Relaxed structures from a DFT study of interstitial Co in ZrO2 (Pca21)

They can include metastable forms and reference structures, such as a clean host or a free molecule. Learned potentials proposed many of the starting structures, and made any amorphous part.

A periodic cell (CoO64Zr32, charge +2, net moment 3 μB), relaxed in DD-RSH-CAM with forces of up to 0.13 eV/Å left:
97
Lattice="10.5722 0 0 5.2861 -10.1442 0 5.2861 0 -10.1948" pbc="T T T"
Zr 10.692 -8.94 -10.156
Zr 18.686 -6.223 -10.181
Zr 10.732 -3.866 -10.184
Zr 8.097 -1.354 -10.153
Zr 13.436 -1.24 -10.179
Zr 16.35 -8.946 -10.147
Co 13.742 -8.766 -9.989
O 14.935 -10.06 -9.001
O 12.353 -10.031 -9.035
O 20.132 -10.073 -8.88
O 12.032 -5.193 -8.906
O 17.321 -5.19 -8.909
O 9.392 -4.909 -8.909
O 14.675 -4.94 -8.923
O 12.25 -0.075 -8.911
O 13.897 -7.377 -8.514
O 8.685 -7.314 -8.457
O 11.34 -2.804 -8.457
O 6.098 -2.742 -8.518
O 11.284 -7.884 -8.364
O 16.671 -7.872 -8.408
O 8.694 -2.261 -8.421
O 13.981 -2.284 -8.416
Zr 10.381 -6.269 -7.618
Zr 15.689 -6.276 -7.645
Zr 7.765 -3.894 -7.62
Zr 13.03 -3.87 -7.599
Zr 5.096 -1.283 -7.554
Zr 10.436 -1.215 -7.619
Zr 18.411 -8.906 -7.547
Zr 12.994 -8.849 -7.382
O 14.352 -10.033 -6.366
O 6.42 -5.248 -6.368
O 14.378 -4.939 -6.366
O 6.41 -0.121 -6.393
O 11.715 -0.143 -6.378
O 9.068 -10.037 -6.315
O 11.721 -5.235 -6.349
O 9.065 -4.936 -6.345
O 14.988 -7.39 -5.994
O 9.746 -7.355 -5.9
O 12.421 -2.851 -5.883
O 7.115 -2.833 -5.913
O 4.485 -2.283 -5.865
O 9.787 -2.267 -5.886
O 17.703 -7.918 -5.839
O 12.367 -7.885 -5.742
Zr 15.964 -8.965 -5.115
Zr 8.062 -6.277 -5.06
Zr 5.419 -3.911 -5.07
Zr 10.683 -3.896 -5.064
Zr 8.059 -1.236 -5.082
Zr 13.321 -1.24 -5.067
Zr 10.642 -8.97 -5.039
Zr 13.358 -6.228 -5.05
O 9.325 -10.01 -3.789
O 14.636 -9.998 -3.82
O 11.998 -5.259 -3.8
O 6.722 -5.225 -3.812
O 9.369 -4.958 -3.803
O 14.651 -4.943 -3.816
O 6.701 -0.179 -3.845
O 11.973 -0.185 -3.848
O 5.993 -7.925 -3.366
O 8.655 -2.246 -3.35
O 11.27 -7.969 -3.267
O 8.658 -7.336 -3.33
O 13.958 -7.317 -3.345
O 11.296 -2.854 -3.334
O 6.009 -2.841 -3.33
O 3.366 -2.256 -3.33
Zr 7.698 -8.991 -2.635
Zr 13.071 -8.992 -2.593
Zr 7.752 -3.865 -2.554
Zr 13.033 -3.908 -2.562
Zr 5.117 -6.29 -2.523
Zr 10.395 -6.319 -2.515
Zr 5.102 -1.207 -2.532
Zr 10.405 -1.19 -2.536
O 8.983 -10.03 -1.271
O 14.379 -9.986 -1.252
O 11.738 -5.265 -1.254
O 6.472 -5.206 -1.264
O 3.824 -4.909 -1.275
O 9.125 -4.907 -1.28
O 6.501 -0.197 -1.284
O 1.11 -0.107 -1.291
O 12.563 -7.888 -0.827
O 7.154 -7.813 -0.842
O 4.568 -7.277 -0.765
O 7.206 -2.86 -0.775
O 12.46 -2.885 -0.819
O 4.543 -2.243 -0.791
O 9.844 -2.249 -0.8
O 9.801 -7.397 -0.703
Zr 8.048 -6.082 -0.017
Zr 10.74 -3.891 -0.002

A periodic cell (CoO64Zr32, net moment 1 μB), relaxed in DD-RSH-CAM with forces of up to 0.13 eV/Å left:
97
Lattice="10.5722 0 0 5.2861 -10.1442 0 5.2861 0 -10.1948" pbc="T T T"
Zr 13.364 -6.297 -10.163
Zr 18.666 -6.283 -10.186
Zr 16.03 -3.89 -10.183
Zr 8.087 -1.191 -10.187
Zr 13.39 -1.198 -10.191
O 19.977 -9.974 -8.957
O 14.658 -10.003 -8.942
O 12.058 -5.165 -8.917
O 17.324 -5.245 -8.919
O 9.384 -4.885 -8.94
O 14.685 -4.914 -8.916
O 11.982 -0.196 -8.934
O 6.734 -0.139 -8.928
O 11.384 -7.737 -8.616
O 16.546 -7.922 -8.441
O 8.665 -7.308 -8.388
O 13.946 -7.299 -8.404
O 6.036 -2.855 -8.419
O 11.303 -2.851 -8.399
O 8.649 -2.22 -8.407
O 13.962 -2.206 -8.423
Zr 10.455 -6.097 -7.655
Zr 10.38 -1.197 -7.652
Zr 12.993 -8.957 -7.594
Zr 18.152 -8.969 -7.632
Zr 15.677 -6.258 -7.635
Zr 7.751 -3.877 -7.637
Zr 13.087 -3.844 -7.633
Zr 5.154 -1.184 -7.617
Co 10.02 -8.603 -7.503
O 9.087 -10.015 -6.391
O 14.417 -9.979 -6.373
O 6.484 -5.256 -6.378
O 11.786 -5.208 -6.36
O 9.143 -4.902 -6.384
O 14.413 -4.917 -6.37
O 11.72 -0.163 -6.373
O 6.583 -0.356 -6.263
O 7.173 -7.929 -5.864
O 9.887 -7.291 -5.894
O 15.137 -7.287 -5.859
O 12.497 -2.845 -5.858
O 4.564 -2.254 -5.865
O 9.854 -2.233 -5.861
O 12.527 -7.948 -5.83
O 7.235 -2.93 -5.83
Zr 10.823 -9.005 -5.053
Zr 15.989 -8.963 -5.079
Zr 8.119 -6.281 -5.115
Zr 13.402 -6.264 -5.078
Zr 5.477 -3.897 -5.091
Zr 10.752 -3.873 -5.071
Zr 8.122 -1.222 -5.087
Zr 13.396 -1.213 -5.079
O 9.415 -10.023 -3.828
O 14.692 -10.022 -3.817
O 6.771 -5.261 -3.82
O 12.055 -5.233 -3.815
O 9.409 -4.937 -3.829
O 14.7 -4.936 -3.821
O 6.78 -0.162 -3.774
O 12.05 -0.17 -3.84
O 8.688 -7.326 -3.368
O 6.021 -7.949 -3.312
O 11.338 -7.912 -3.295
O 13.972 -7.314 -3.331
O 6.029 -2.872 -3.307
O 11.322 -2.862 -3.315
O 8.684 -2.264 -3.297
O 3.389 -2.244 -3.314
Zr 7.792 -8.966 -2.583
Zr 13.066 -8.946 -2.52
Zr 5.141 -6.281 -2.545
Zr 10.414 -6.276 -2.537
Zr 7.779 -3.91 -2.541
Zr 13.071 -3.896 -2.53
Zr 5.145 -1.21 -2.541
Zr 10.415 -1.223 -2.544
O 9.116 -9.998 -1.287
O 14.413 -10.008 -1.286
O 6.459 -5.234 -1.263
O 11.751 -5.239 -1.271
O 3.827 -4.936 -1.276
O 9.1 -4.941 -1.265
O 1.205 -0.184 -1.298
O 6.472 -0.162 -1.267
O 7.208 -7.924 -0.842
O 4.53 -7.325 -0.805
O 9.824 -7.313 -0.781
O 1.92 -2.861 -0.766
O 7.201 -2.843 -0.773
O 4.556 -2.222 -0.766
O 9.847 -2.238 -0.767
O 12.478 -7.933 -0.749
Zr 5.482 -8.962 -0.084
Zr 10.696 -8.98 -0.019
Zr 5.466 -3.859 -0.002

A periodic cell (CoO64Zr32, charge -2, net moment 1 μB), relaxed in DD-RSH-CAM:
97
Lattice="10.5722 0 0 5.2861 -10.1442 0 5.2861 0 -10.1948" pbc="T T T"
Zr 18.684 -6.286 -10.174
Zr 16.007 -3.904 -10.159
Zr 13.279 -6.393 -10.066
Zr 10.733 -3.877 -10.144
O 14.693 -10.047 -8.991
O 19.961 -9.992 -9.023
O 6.761 -0.187 -8.996
O 11.538 -7.629 -8.894
O 17.326 -5.283 -8.904
O 12.089 -5.113 -8.891
O 9.364 -4.932 -8.938
O 14.696 -4.929 -8.887
O 12.008 -0.193 -8.938
O 16.558 -7.941 -8.414
O 8.696 -7.35 -8.374
O 6.058 -2.88 -8.423
O 11.305 -2.832 -8.385
O 8.67 -2.248 -8.423
O 13.974 -2.213 -8.438
O 13.963 -7.299 -8.327
Co 10.177 -8.656 -7.753
Zr 10.381 -1.183 -7.657
Zr 12.868 -8.955 -7.568
Zr 18.196 -8.972 -7.638
Zr 15.691 -6.265 -7.625
Zr 7.768 -3.898 -7.644
Zr 13.102 -3.839 -7.628
Zr 5.179 -1.147 -7.629
Zr 10.47 -6.184 -7.534
O 9.084 -10.004 -6.419
O 14.423 -9.974 -6.397
O 6.5 -5.256 -6.361
O 14.444 -4.889 -6.357
O 11.735 -0.165 -6.393
O 11.848 -5.223 -6.306
O 9.157 -4.852 -6.347
O 6.62 -0.391 -6.266
O 7.203 -7.939 -5.861
O 12.487 -2.843 -5.855
O 4.563 -2.24 -5.854
O 15.163 -7.257 -5.826
O 7.24 -2.933 -5.829
O 9.861 -2.216 -5.84
O 12.565 -7.939 -5.749
O 9.876 -7.118 -5.613
Zr 10.788 -8.935 -5.16
Zr 15.984 -8.965 -5.113
Zr 8.112 -6.253 -5.074
Zr 13.415 -6.231 -5.062
Zr 5.485 -3.879 -5.09
Zr 10.74 -3.893 -5.071
Zr 8.119 -1.205 -5.091
Zr 13.395 -1.21 -5.103
O 9.386 -10 -3.874
O 12.015 -0.186 -3.884
O 14.67 -10.006 -3.847
O 6.746 -5.242 -3.779
O 12.043 -5.225 -3.788
O 9.381 -4.884 -3.767
O 14.692 -4.915 -3.811
O 6.75 -0.147 -3.791
O 5.994 -7.956 -3.348
O 8.633 -7.285 -3.289
O 13.948 -7.29 -3.309
O 6.021 -2.851 -3.314
O 11.307 -2.863 -3.313
O 3.368 -2.225 -3.313
O 8.655 -2.248 -3.277
O 11.3 -7.914 -3.237
Zr 7.789 -8.99 -2.644
Zr 5.142 -1.185 -2.578
Zr 10.389 -1.222 -2.573
Zr 13.032 -8.932 -2.542
Zr 5.134 -6.281 -2.548
Zr 10.366 -6.283 -2.504
Zr 7.77 -3.913 -2.486
Zr 13.055 -3.888 -2.521
O 1.221 -0.214 -1.35
O 9.124 -10.003 -1.327
O 14.405 -10.026 -1.333
O 3.791 -4.956 -1.278
O 6.471 -0.174 -1.275
O 6.402 -5.239 -1.228
O 11.722 -5.242 -1.25
O 9.042 -4.973 -1.216
O 7.222 -7.95 -0.957
O 4.513 -7.352 -0.843
O 1.922 -2.881 -0.759
O 7.195 -2.849 -0.75
O 9.846 -2.257 -0.785
O 4.566 -2.247 -0.792
O 12.486 -7.948 -0.726
O 9.813 -7.319 -0.714
Zr 5.522 -8.965 -0.148
Zr 10.709 -8.986 -0.016
Zr 2.827 -1.207 -0.022
Zr 8.108 -1.195 -0.012

A periodic cell (CoO64Zr32, charge -3), relaxed in DD-RSH-CAM with forces of up to 0.18 eV/Å left:
97
Lattice="10.5722 0 0 5.2861 -10.1442 0 5.2861 0 -10.1948" pbc="T T T"
Zr 16.027 -8.969 -10.186
Zr 15.995 -3.894 -10.163
Zr 10.735 -3.869 -10.148
Zr 13.289 -6.414 -10.049
O 14.702 -10.044 -9.004
O 19.96 -10.022 -9.018
O 6.771 -0.207 -9.013
O 11.658 -7.591 -8.906
O 17.334 -5.255 -8.922
O 12.107 -5.093 -8.917
O 14.711 -4.951 -8.894
O 9.377 -4.914 -8.95
O 12.027 -0.188 -8.937
O 8.694 -7.306 -8.454
O 13.975 -2.241 -8.467
O 16.608 -7.928 -8.431
O 6.039 -2.862 -8.421
O 11.308 -2.826 -8.388
O 8.668 -2.241 -8.436
O 14.013 -7.327 -8.334
Co 10.103 -8.52 -8.027
Zr 7.766 -3.875 -7.663
Zr 10.393 -1.169 -7.667
Zr 12.825 -8.96 -7.618
Zr 18.328 -8.985 -7.575
Zr 15.716 -6.295 -7.643
Zr 13.112 -3.848 -7.639
Zr 5.149 -1.1 -7.64
Zr 10.447 -6.24 -7.541
O 14.404 -9.973 -6.421
O 6.502 -5.267 -6.367
O 14.431 -4.922 -6.371
O 9.146 -4.845 -6.367
O 11.726 -0.187 -6.379
O 11.833 -5.239 -6.33
O 6.602 -0.373 -6.313
O 3.764 -0.035 -6.324
O 12.476 -2.884 -5.863
O 4.552 -2.302 -5.862
O 7.237 -7.95 -5.824
O 12.478 -7.934 -5.825
O 15.154 -7.278 -5.835
O 7.238 -2.932 -5.839
O 9.859 -2.219 -5.849
O 9.879 -7.06 -5.573
Zr 10.67 -8.929 -5.285
Zr 15.986 -8.979 -5.131
Zr 8.099 -6.23 -5.07
Zr 13.388 -6.25 -5.096
Zr 5.475 -3.888 -5.099
Zr 10.723 -3.909 -5.094
Zr 13.351 -1.274 -5.058
Zr 8.105 -1.204 -5.117
O 9.365 -9.994 -3.875
O 14.653 -10.003 -3.871
O 11.99 -0.191 -3.873
O 6.738 -5.243 -3.778
O 12.029 -5.234 -3.809
O 9.367 -4.877 -3.773
O 14.674 -4.927 -3.833
O 6.723 -0.158 -3.83
O 5.98 -7.958 -3.361
O 11.27 -7.926 -3.276
O 8.612 -7.277 -3.284
O 13.928 -7.297 -3.34
O 6.009 -2.852 -3.32
O 11.304 -2.856 -3.338
O 3.371 -2.24 -3.286
O 8.642 -2.24 -3.291
Zr 7.783 -8.997 -2.649
Zr 13 -8.939 -2.587
Zr 5.127 -6.283 -2.561
Zr 5.144 -1.168 -2.594
Zr 10.377 -1.214 -2.582
Zr 10.353 -6.302 -2.521
Zr 7.765 -3.907 -2.485
Zr 13.031 -3.905 -2.53
O 14.392 -10.012 -1.355
O 1.223 -0.234 -1.356
O 9.122 -10.004 -1.341
O 11.703 -5.237 -1.269
O 3.779 -4.95 -1.299
O 6.469 -0.162 -1.288
O 6.383 -5.223 -1.246
O 9.037 -4.966 -1.223
O 7.223 -7.942 -0.983
O 4.523 -7.327 -0.853
O 12.482 -7.929 -0.781
O 1.923 -2.89 -0.764
O 7.197 -2.835 -0.762
O 9.846 -2.256 -0.806
O 4.576 -2.237 -0.795
O 9.817 -7.32 -0.717
Zr 5.529 -8.939 -0.143
Zr 13.384 -6.275 -0.006
Zr 2.833 -1.206 -0.049
Zr 8.103 -1.175 -0.016

A periodic cell (CoO64Zr32, charge -3), relaxed in DD-RSH-CAM with forces of up to 0.11 eV/Å left:
97
Lattice="10.5722 0 0 5.2861 -10.1442 0 5.2861 0 -10.1948" pbc="T T T"
Zr 18.669 -6.295 -10.172
Zr 10.733 -3.862 -10.156
Zr 15.997 -3.888 -10.166
Zr 13.278 -6.408 -10.067
O 19.977 -10.026 -9.056
O 14.692 -10.024 -8.998
O 9.356 -4.876 -8.959
O 6.763 -0.177 -9.008
O 11.609 -7.606 -8.928
O 17.323 -5.235 -8.925
O 12.091 -5.1 -8.914
O 14.698 -4.934 -8.903
O 12.002 -0.202 -8.945
O 16.591 -7.876 -8.493
O 13.966 -2.227 -8.458
O 8.7 -7.27 -8.438
O 6.046 -2.855 -8.424
O 11.301 -2.829 -8.388
O 8.664 -2.215 -8.42
O 13.988 -7.302 -8.344
Co 10.178 -8.58 -7.916
Zr 15.71 -6.273 -7.652
Zr 7.766 -3.87 -7.665
Zr 10.401 -1.159 -7.665
Zr 12.874 -8.953 -7.599
Zr 18.23 -8.977 -7.569
Zr 10.455 -6.162 -7.574
Zr 13.107 -3.844 -7.638
Zr 5.15 -1.117 -7.628
O 14.424 -9.974 -6.415
O 6.509 -5.269 -6.374
O 14.439 -4.915 -6.375
O 9.154 -4.844 -6.365
O 11.846 -5.243 -6.322
O 6.62 -0.396 -6.297
O 11.738 -0.236 -6.342
O 3.791 0.001 -6.324
O 15.155 -7.278 -5.852
O 12.483 -2.889 -5.862
O 4.554 -2.297 -5.863
O 12.527 -7.954 -5.789
O 7.197 -7.944 -5.819
O 7.239 -2.941 -5.831
O 9.856 -2.225 -5.849
O 9.86 -7.119 -5.644
Zr 10.725 -8.959 -5.237
Zr 15.986 -8.98 -5.127
Zr 8.111 -6.24 -5.086
Zr 13.4 -6.25 -5.092
Zr 5.476 -3.893 -5.101
Zr 10.735 -3.905 -5.093
Zr 13.355 -1.256 -5.075
Zr 8.117 -1.213 -5.115
O 9.371 -10.002 -3.859
O 14.652 -10.012 -3.871
O 11.995 -0.192 -3.86
O 6.741 -5.254 -3.786
O 12.032 -5.239 -3.805
O 9.374 -4.888 -3.782
O 14.679 -4.929 -3.831
O 6.725 -0.166 -3.823
O 5.972 -7.969 -3.344
O 11.276 -7.924 -3.274
O 8.622 -7.284 -3.308
O 13.938 -7.302 -3.342
O 6.006 -2.862 -3.316
O 11.303 -2.862 -3.335
O 3.367 -2.243 -3.29
O 8.645 -2.249 -3.291
Zr 7.788 -8.996 -2.655
Zr 13.005 -8.937 -2.585
Zr 5.122 -6.285 -2.558
Zr 5.135 -1.181 -2.585
Zr 10.378 -1.22 -2.587
Zr 10.358 -6.296 -2.522
Zr 7.76 -3.914 -2.494
Zr 13.037 -3.908 -2.523
O 14.394 -10.014 -1.362
O 1.218 -0.227 -1.35
O 9.117 -10.002 -1.329
O 11.69 -5.224 -1.271
O 3.774 -4.962 -1.296
O 6.469 -0.165 -1.293
O 6.385 -5.226 -1.248
O 9.025 -4.971 -1.231
O 7.223 -7.946 -0.984
O 4.519 -7.344 -0.855
O 12.481 -7.932 -0.789
O 1.922 -2.88 -0.763
O 7.194 -2.837 -0.764
O 9.842 -2.253 -0.808
O 4.57 -2.233 -0.785
O 9.803 -7.321 -0.738
Zr 5.524 -8.96 -0.172
Zr 10.732 -8.965 -0.009
Zr 2.823 -1.198 -0.033
Zr 8.099 -1.17 -0.017

A periodic cell (CoO64Zr32, charge +1), relaxed in DD-RSH-CAM with forces of up to 0.12 eV/Å left:
97
Lattice="10.5722 0 0 5.2861 -10.1442 0 5.2861 0 -10.1948" pbc="T T T"
Zr 10.704 -8.96 -10.16
Zr 16.233 -8.908 -10.177
Zr 18.692 -6.234 -10.188
Zr 10.724 -3.864 -10.185
Zr 16.026 -3.889 -10.192
Zr 13.389 -1.211 -10.189
Zr 8.04 -1.256 -10.142
Co 13.819 -8.74 -9.963
O 14.728 -10.004 -8.92
O 19.961 -9.996 -8.905
O 12.029 -5.211 -8.921
O 17.319 -5.239 -8.929
O 14.664 -4.953 -8.926
O 9.393 -4.923 -8.92
O 12.09 -0.135 -8.913
O 6.681 -0.269 -8.839
O 13.876 -7.414 -8.54
O 11.259 -7.958 -8.392
O 16.633 -7.905 -8.405
O 8.662 -7.301 -8.429
O 6.003 -2.895 -8.403
O 11.302 -2.832 -8.424
O 8.658 -2.256 -8.411
O 13.945 -2.249 -8.419
Zr 18.374 -8.953 -7.6
Zr 10.394 -6.282 -7.631
Zr 15.693 -6.282 -7.648
Zr 7.755 -3.903 -7.632
Zr 13.034 -3.875 -7.619
Zr 5.104 -1.226 -7.633
Zr 10.402 -1.203 -7.624
Zr 12.953 -9.009 -7.543
O 14.358 -10.029 -6.352
O 6.437 -5.258 -6.385
O 11.73 -5.232 -6.371
O 9.089 -4.945 -6.371
O 14.38 -4.944 -6.384
O 11.722 -0.157 -6.376
O 9.088 -10.022 -6.337
O 6.415 -0.17 -6.319
O 9.806 -7.325 -5.879
O 15.078 -7.339 -5.939
O 7.18 -2.874 -5.861
O 12.462 -2.856 -5.869
O 4.527 -2.259 -5.855
O 9.822 -2.246 -5.873
O 7.176 -7.937 -5.844
O 12.433 -7.918 -5.847
Zr 15.989 -8.962 -5.108
Zr 8.08 -6.279 -5.083
Zr 13.359 -6.27 -5.093
Zr 5.429 -3.899 -5.103
Zr 10.711 -3.893 -5.084
Zr 8.068 -1.225 -5.072
Zr 13.362 -1.227 -5.077
Zr 10.697 -8.956 -5.046
O 9.369 -10.001 -3.773
O 14.669 -9.996 -3.814
O 6.731 -5.23 -3.826
O 12.03 -5.234 -3.829
O 9.377 -4.927 -3.827
O 14.665 -4.927 -3.833
O 6.736 -0.169 -3.812
O 12.008 -0.176 -3.833
O 13.968 -7.31 -3.352
O 6.014 -7.918 -3.34
O 11.318 -7.929 -3.309
O 8.673 -7.317 -3.334
O 11.299 -2.853 -3.32
O 6.009 -2.836 -3.325
O 3.371 -2.233 -3.309
O 8.662 -2.224 -3.311
Zr 7.731 -8.964 -2.614
Zr 13.084 -8.975 -2.577
Zr 5.12 -6.266 -2.55
Zr 7.758 -3.871 -2.568
Zr 13.042 -3.894 -2.554
Zr 10.424 -6.276 -2.542
Zr 5.118 -1.223 -2.522
Zr 10.414 -1.195 -2.528
O 14.392 -9.988 -1.265
O 6.476 -5.212 -1.282
O 11.776 -5.222 -1.285
O 3.841 -4.903 -1.281
O 9.131 -4.849 -1.293
O 6.487 -0.17 -1.284
O 1.148 -0.121 -1.264
O 9.006 -9.943 -1.206
O 12.554 -7.899 -0.805
O 7.22 -7.84 -0.815
O 4.587 -7.292 -0.775
O 9.915 -7.221 -0.775
O 12.461 -2.858 -0.781
O 7.184 -2.849 -0.778
O 4.533 -2.212 -0.764
O 9.85 -2.215 -0.75
Zr 8.08 -6.113 -0.035

A periodic cell (CoO64Zr32, charge +4, net moment 1 μB), relaxed in HSE06:
97
Lattice="10.5722 0 0 5.2861 -10.1442 0 5.2861 0 -10.1948" pbc="T T T"
Zr 13.411 -6.274 -10.18
Zr 10.734 -3.866 -10.191
Zr 8.128 -1.191 -10.193
Zr 13.375 -1.228 -10.185
O 14.693 -9.972 -8.896
O 17.337 -5.296 -8.898
O 12.009 -5.237 -8.913
O 9.346 -4.952 -8.934
O 14.651 -4.87 -8.932
O 6.829 -0.151 -8.93
O 11.986 -0.2 -8.922
O 20.175 -9.931 -8.821
O 16.46 -7.823 -8.553
O 6.061 -2.925 -8.497
O 8.683 -2.297 -8.503
O 11.199 -7.9 -8.4
O 13.858 -7.243 -8.402
O 11.291 -2.873 -8.418
O 13.978 -2.187 -8.416
O 8.696 -7.523 -8.271
Zr 15.646 -6.18 -7.652
Zr 10.47 -6.052 -7.666
Zr 7.762 -3.906 -7.668
Zr 13.044 -3.841 -7.654
Zr 13.068 -8.944 -7.596
Zr 5.176 -1.397 -7.625
Zr 10.292 -1.249 -7.599
Zr 17.809 -8.915 -7.534
Co 9.903 -8.767 -7.464
O 11.185 -9.811 -6.613
O 8.75 -9.927 -6.513
O 6.46 -5.167 -6.352
O 9.122 -4.988 -6.373
O 14.4 -4.864 -6.354
O 8.715 -0.079 -6.377
O 16.636 -10.13 -6.318
O 11.775 -5.194 -6.349
O 9.883 -7.503 -6.143
O 7.043 -2.673 -6.069
O 15.074 -7.332 -5.983
O 12.436 -2.76 -5.928
O 9.768 -2.345 -5.862
O 4.523 -2.182 -5.873
O 12.482 -7.88 -5.779
O 17.632 -7.814 -5.793
Zr 13.43 -6.271 -5.087
Zr 8.063 -6.236 -5.08
Zr 5.429 -3.865 -5.091
Zr 13.363 -1.199 -5.064
Zr 10.78 -3.877 -5.044
Zr 8.108 -1.382 -4.931
Zr 15.913 -8.785 -4.837
Zr 10.772 -8.756 -4.742
O 6.791 -0.096 -3.904
O 9.443 -10.052 -3.838
O 12.084 -5.252 -3.798
O 6.782 -5.246 -3.812
O 9.4 -4.944 -3.815
O 14.729 -4.937 -3.791
O 12.1 -0.11 -3.82
O 14.728 -10.092 -3.744
O 8.986 -7.474 -3.602
O 14.216 -7.471 -3.469
O 6.197 -2.786 -3.444
O 3.467 -2.281 -3.389
O 11.411 -2.853 -3.346
O 6.212 -7.865 -3.21
O 8.794 -2.318 -3.243
O 11.542 -7.847 -3.149
Zr 7.894 -8.973 -2.564
Zr 5.185 -1.243 -2.571
Zr 13.192 -9.006 -2.5
Zr 5.17 -6.243 -2.485
Zr 10.466 -6.211 -2.504
Zr 7.814 -3.93 -2.506
Zr 13.135 -3.896 -2.532
Zr 10.516 -1.26 -2.488
O 9.211 -10.004 -1.288
O 6.531 -5.229 -1.254
O 3.869 -4.963 -1.258
O 9.195 -4.923 -1.278
O 1.314 -0.193 -1.307
O 6.57 -0.219 -1.326
O 14.509 -10.005 -1.19
O 11.851 -5.292 -1.248
O 9.819 -7.332 -0.857
O 4.579 -2.266 -0.858
O 4.567 -7.329 -0.769
O 1.929 -2.856 -0.814
O 7.221 -2.862 -0.759
O 12.552 -8.004 -0.719
O 7.249 -7.944 -0.749
O 9.877 -2.229 -0.727
Zr 5.55 -9.001 -0.116
Zr 10.734 -9.008 -0.073
Zr 13.376 -6.326 -0.005
Zr 10.785 -3.913 -0.036

A periodic cell (CoO64Zr32, charge +3, net moment 4 μB), relaxed in HSE06 with forces of up to 0.12 eV/Å left:
97
Lattice="10.5722 0 0 5.2861 -10.1442 0 5.2861 0 -10.1948" pbc="T T T"
Zr 13.402 -6.284 -10.176
Zr 18.674 -6.332 -10.173
Zr 13.403 -1.204 -10.183
O 14.682 -9.968 -8.906
O 20.126 -9.969 -8.887
O 17.322 -5.281 -8.908
O 12.017 -5.214 -8.922
O 9.356 -4.912 -8.939
O 14.653 -4.875 -8.934
O 11.98 -0.205 -8.923
O 6.816 -0.141 -8.937
O 16.456 -7.855 -8.521
O 11.275 -7.844 -8.474
O 6.046 -2.916 -8.471
O 8.663 -2.27 -8.475
O 13.883 -7.24 -8.394
O 11.286 -2.871 -8.407
O 13.97 -2.203 -8.418
O 8.647 -7.416 -8.315
Zr 15.656 -6.191 -7.659
Zr 10.472 -6.057 -7.69
Zr 7.763 -3.905 -7.672
Zr 13.049 -3.849 -7.656
Zr 13.052 -8.94 -7.604
Zr 5.148 -1.386 -7.597
Zr 10.303 -1.237 -7.616
Zr 17.864 -8.923 -7.549
Co 9.917 -8.766 -7.478
O 11.268 -9.89 -6.559
O 8.739 -10.048 -6.502
O 6.482 -5.194 -6.359
O 11.781 -5.207 -6.36
O 9.137 -4.954 -6.38
O 14.412 -4.871 -6.362
O 8.778 -0.028 -6.371
O 16.662 -10.139 -6.339
O 9.871 -7.445 -6.083
O 15.092 -7.312 -5.954
O 7.08 -2.716 -6.023
O 12.443 -2.793 -5.915
O 12.494 -7.882 -5.78
O 17.659 -7.846 -5.798
O 9.795 -2.311 -5.849
O 4.533 -2.223 -5.849
Zr 13.425 -6.262 -5.09
Zr 8.095 -6.249 -5.102
Zr 5.448 -3.894 -5.088
Zr 10.772 -3.885 -5.058
Zr 13.353 -1.222 -5.059
Zr 8.114 -1.346 -4.963
Zr 15.916 -8.817 -4.888
Zr 10.779 -8.777 -4.765
O 6.79 -0.11 -3.878
O 14.716 -10.072 -3.759
O 9.437 -10.049 -3.842
O 6.789 -5.262 -3.818
O 12.073 -5.255 -3.802
O 9.398 -4.939 -3.818
O 14.721 -4.932 -3.795
O 12.077 -0.135 -3.828
O 8.935 -7.454 -3.553
O 14.157 -7.429 -3.432
O 6.157 -2.819 -3.403
O 11.392 -2.863 -3.337
O 3.452 -2.272 -3.34
O 8.767 -2.299 -3.26
O 6.164 -7.895 -3.226
O 11.502 -7.865 -3.147
Zr 7.875 -8.978 -2.583
Zr 5.18 -1.239 -2.563
Zr 13.182 -8.993 -2.5
Zr 5.166 -6.249 -2.496
Zr 10.458 -6.21 -2.502
Zr 7.808 -3.926 -2.511
Zr 13.125 -3.904 -2.523
Zr 10.501 -1.251 -2.509
O 9.205 -9.991 -1.293
O 11.837 -5.282 -1.251
O 6.529 -5.233 -1.26
O 3.874 -4.956 -1.258
O 9.182 -4.927 -1.276
O 1.308 -0.202 -1.31
O 6.569 -0.215 -1.313
O 14.512 -9.998 -1.225
O 7.262 -7.946 -0.792
O 4.573 -7.324 -0.773
O 9.836 -7.313 -0.823
O 1.938 -2.864 -0.789
O 7.233 -2.858 -0.755
O 4.586 -2.239 -0.823
O 12.549 -8.001 -0.711
O 9.879 -2.229 -0.744
Zr 5.556 -8.995 -0.118
Zr 10.731 -9.005 -0.069
Zr 5.464 -3.856 -0.008
Zr 10.777 -3.908 -0.029
Zr 2.836 -1.184 0
